| compound | space group | expt. | theory | computed band gap [eV] |
|---|---|---|---|---|
| Ruddlesden–Popper Ca3Mn2O7 | Cmc21 | band gap 1.29 eV (polycrystal, 295 K, diffuse reflectance) | HSE06 hybrid DFT | 2.71 |
| BaGd2Se6 | Immm | - | HSE06 hybrid DFT | 0.59 |